Calculations on hexagonal NbMoHfC (P-6m2, hexagonal) with SevenNet-0 (machine-learned potential) yield a formation energy of -0.27 eV/atom.
Calculations on tetragonal Ta3NbC4 (P4/mmm, tetragonal) with PET-OMAD-S (machine-learned potential) yield a formation energy of -0.68 eV/atom.
Calculations on tetragonal WGeTi (I4mm, tetragonal) with DFT (r2SCAN) yield a formation energy of -0.21 eV/atom.
With MACE-MPA-0 (machine-learned potential), we obtain for cubic RuRh3 (Pm-3m, cubic) a formation energy of 0.04 eV/atom.
Experimentally, Mg2Ge (Fm-3m) has a formation enthalpy of -120 kJ/mol (most negative of the published measurements). Calculations on tetragonal Mg2Ge (I4/mcm, tetragonal) with DFT-PBE (remark: doubtful: it includes the strain energy of another functional's geometry) yield a formation energy of -0.09 eV/atom.
With PET-OMAD-S+D3(BJ) (machine-learned potential), we obtain for defect chalcopyrite HgAl2Se4 a formation energy of -0.61 eV/atom.
With rev-vdW-DF2, we obtain for cubic LiGa2Sn (Fm-3m, cubic) a formation energy of -0.06 eV/atom.
Calculations on trigonal ScGaN2 (P3m1, trigonal) with DFT-PBE yield a formation energy of -0.97 eV/atom.
Calculations on rhombohedral GeP3 (R-3m, rhombohedral) with WC yield a formation energy of -0.05 eV/atom.
Calculations on tetragonal TiRuNiAl (P4mm, tetragonal) with DFT-PBE yield a formation energy of -0.66 eV/atom.
With DFT-PBE, we obtain for tetragonal TiNb2Ru3 (P4/mmm, tetragonal) (remark: doubtful: it includes the strain energy of another functional's geometry) a formation energy of -0.38 eV/atom.
Calculations on rhombohedral Ti2CN (R3m, rhombohedral) with PET-OMat-S (machine-learned potential) yield a formation energy of -0.88 eV/atom.
Calculations on trigonal AlB2N2P (P3m1, trigonal) with BLYP yield a formation energy of -0.78 eV/atom.
With LAK, we obtain for cubic LiIrGa2 (Fm-3m, cubic) (remark: doubtful: it includes the strain energy of another functional's geometry) a formation energy of -0.56 eV/atom.
With PET-OMat-S (machine-learned potential), we obtain for LuNi2Ga2 (I4/mmm) a formation energy of -0.51 eV/atom.
Calculations on trigonal TaNbCN (P3m1, trigonal) with WC yield a formation energy of -0.43 eV/atom.
Calculations on trigonal Nb2TiC3 (P-3m1, trigonal) with DFT (r2SCAN) yield a formation energy of -0.83 eV/atom.
With DFT-PBEsol, we obtain for tetragonal TiTaCu2 (P4/mmm, tetragonal) a formation energy of 0.05 eV/atom.
Calculations on trigonal TiAgGa2 (P3m1, trigonal) with DFT-PBEsol yield a formation energy of -0.05 eV/atom.
With SevenNet-l3i5 (machine-learned potential), we obtain for Hf2CN (P-6m2) a formation energy of -1.28 eV/atom.
Calculations on cubic Li4Zn4PN3 (P-43m, cubic) with DFT (LDA) yield a formation energy of -0.40 eV/atom.
Calculations on hexagonal YCdGe (P6_3/mmc, hexagonal) with DFT (r2SCAN) yield a formation energy of -0.52 eV/atom.
Calculations on trigonal In2AlP2Sb (P3m1, trigonal) with DFT-PBEsol yield a formation energy of -0.18 eV/atom.
With DFT-PBEsol, we obtain for cubic TiTaNb2 (Fm-3m, cubic) a formation energy of 0.04 eV/atom.
With MACE-MPA-0 (machine-learned potential), we obtain for tetragonal TiWRuIr (P4mm, tetragonal) a formation energy of -0.22 eV/atom.
With WC, we obtain for trigonal WAlC2 (P3m1, trigonal) a formation energy of 0.33 eV/atom.
Calculations on tetragonal Ti2In (I4/mmm, tetragonal) with DFT (LDA) yield a formation energy of -0.19 eV/atom.
Calculations on LaCuSi (P63/mmc) with PET-OMAD-S (machine-learned potential) (remark: doubtful: it relaxed to a cell whose proportions differ from the given one's by over 8%) yield a formation energy of -0.60 eV/atom.
Experimentally, SnO2 (P42/mnm) has a formation enthalpy of -577.6 kJ/mol (298 K). Calculations on fluorite-type SnO2 (Fm-3m) with BLYP yield a formation energy of -1.37 eV/atom.
With DFT (LDA), we obtain for tetragonal Ti2NbC2N (I4mm, tetragonal) a formation energy of -1.25 eV/atom.
With DFT (LDA), we obtain for chalcopyrite AlGaN2 a formation energy of -1.19 eV/atom.
Calculations on hexagonal TaHf2N3 (P-6m2, hexagonal) with PET-MAD-S 1.6 (machine-learned potential) yield a formation energy of -1.51 eV/atom.